DFT results

Compound, Space group, Case, Theory, Work function Φ [eV], measured
SrLaIr, No. 216, (1 1 0) surface, PBE, 2.67, -
AuCu3-type YIn3, Pm-3m, (110) surface, r2SCAN+rVV10, 4.00, -
CaBeSi, No. 194, (10-10) surface, r²SCAN, 3.50, -
LiPaRh2, No. 225, (2 1 1) surface, r²SCAN, 3.32, -
CaBi2, No. 63, (0 2 1) surface, PBE, 4.01, -
CaLa2PtGe2, No. 62, (0 0 1) surface, r²SCAN, 2.96, -
LaNiIn, P-62m, "(10-10) surface, no spin", r²SCAN, 2.76, -
TbCo2Si2, No. 139, "(0 0 1) surface, alternative termination, non-spin-polarized", r²SCAN, 2.69, -
dhcp La, No. 194, (10-10) surface, PBE, 3.05, La (P63/mmc): work function = 3.5 eV (photoelectric measurement)
HfTiZnN, No. 63, (1 5 0) surface, r²SCAN, 3.67, -
Ti2Ir, I4/mmm, (101) surface, PBE, 3.28, -
LaPdAs, No. 194, (10-12) surface, r²SCAN, 3.30, -
Pd2ZnH2, No. 139, (1 1 4) surface, PBE, 4.46, -
Y2In, No. 194, (10-12) surface, PBE, 3.47, -
CsSn2, P-3m1, (0001) surface, PBE, 1.39, -
La2Os, Pnnm, (010) surface, PBE, 2.36, -
BaZnSi, No. 129, (0 0 1) surface, PBE, 1.93, -
BaSrPdHg, No. 216, (1 1 0) surface, r2SCAN+rVV10, 2.47, -
Ac2NiCu, No. 225, "(1 1 0) surface, ISPIN = 1", r²SCAN, 2.65, -
CaRuP, No. 129, (0 0 1) surface, r2SCAN+rVV10, 3.10, -
Ac3Ni4Si4, No. 139, "(0 0 1) surface, ISPIN = 1", r2SCAN+rVV10, 2.84, -
SrTh3Ni4, No. 59, (0 0 1) surface, r2SCAN+rVV10, 2.73, -
KAuGe, No. 194, (0001) surface, PBE, 1.58, -
Th10Sn7, No. 162, (10-11) surface, PBE, 3.31, -
LaMg2Si2, P4/mmm, (110) surface, r²SCAN, 3.70, -
TiIrGe, No. 62, (2 1 0) surface, r²SCAN, 4.57, -
NaThHf2Pd5, No. 129, (0 0 1) surface, r2SCAN+rVV10, 2.33, -
ThRhC2, Amm2, (100) surface, r²SCAN, 3.09, -
Mg3Au, No. 194, (10-11) surface, r²SCAN, 3.37, -
PdAl12, No. 65, (0 6 1) surface, r²SCAN, 4.20, -
KCu4S3, No. 123, (1 0 1) surface, PBE, 3.90, -
Zr3Mo2Ga3B, No. 193, (11-20) surface, r²SCAN, 4.14, -